First-principles data

crystal, symmetry, system, method, remark, result, measured
PtHfS4, P2/m, "2D sheet, 1-layer-thick film", PBE+D3(BJ), doubtful: the cell's symmetry or starting geometry may have kept it from a lower structure, calculated energy gap 0.83 eV, -
NbWTe4, Pmn21, "sheet, 1 layer", PBE+D3(BJ), -, heat of formation -0.13 eV/atom, -
Mo3ZrSe3Te5, Pm, -, vdW-DF-C09, doubtful: it includes the strain energy of another functional's geometry, heat of formation -0.41 eV/atom, -
CrAu7, Fm-3m, "neutral Au-on-Cr antisite, 32-atom cell", DFT (PBEsol), -, electronic density of states near the Fermi level (within about 0.4 eV) 0.347 states/eV per atom; spin polarisation in the vicinity of the Fermi level 1.99 %; M_tot per cell 12.81 μB; maximum local spin moment 3.619 μB, -
GeSiO4, Cmmm, "(010) surface, 15.3 Å film", rSCAN, doubtful: it includes the strain energy of another functional's geometry, surface energy per unit area 1.34 J/m^2, -
Li4Ge2Se5S, P1, -, AM05, -, average electron effective mass 0.43 mₑ, -
CaN2, -, "(100) slab, ~9 Å thick, outermost Ca replaced by Sr", DFT-LDA, -, calculated energy gap 0.00 eV, -
Al4P3As, R3m, "(11-20) slab, t_film = 3.9 Å", HSE06+D3(BJ), -, calculated lowest direct bandgap 3.020 eV, -
zinc-blende GaSb, -, "(110) slab, t_film = 12.8 Å", DFT (PBE), doubtful: it includes the strain energy of another functional's geometry, surface energy per unit area 0.43 J/m^2, -
SnSiO4, C222_1, -, DFT (PBEsol), doubtful, reciprocal of the direction-averaged inverse hole effective mass 3.795 mₑ, -
Sn2AsBr, Pmn2_1, "2D sheet, 2L", rev-vdW-DF2, -, average nearest-neighbor distance 2.778 Å; thickness d from the bottommost to the topmost atom 20.75 Å; average layer-to-layer distance 11.51 Å, -
SnHfSe2Te2, Pm, "2D sheet, 1-layer-thick film", r2SCAN meta-GGA, doubtful, work function 5.53 eV, -
ScAlN2, R-3m, -, DFT (PBEsol), -, V/N 9.7 Å³/atom, -
V2WMoO8, P1, -, PET-OMat-S (machine-learned potential), doubtful, elastic-constant Debye temperature T_D 553.5 K, -
stishovite (SiO2), P42/mnm, "(100) surface, 8.5 Å film", PBE0@PBE, -, calculated lowest direct bandgap 7.269 eV, "bulk SiO2 (P42/mnm): optical gap 8.75 eV (single crystal, 290 K, optical absorption threshold)"
cubic InSc3, -, -, DFT (PBEsol), -, heat of formation -0.32 eV/atom, -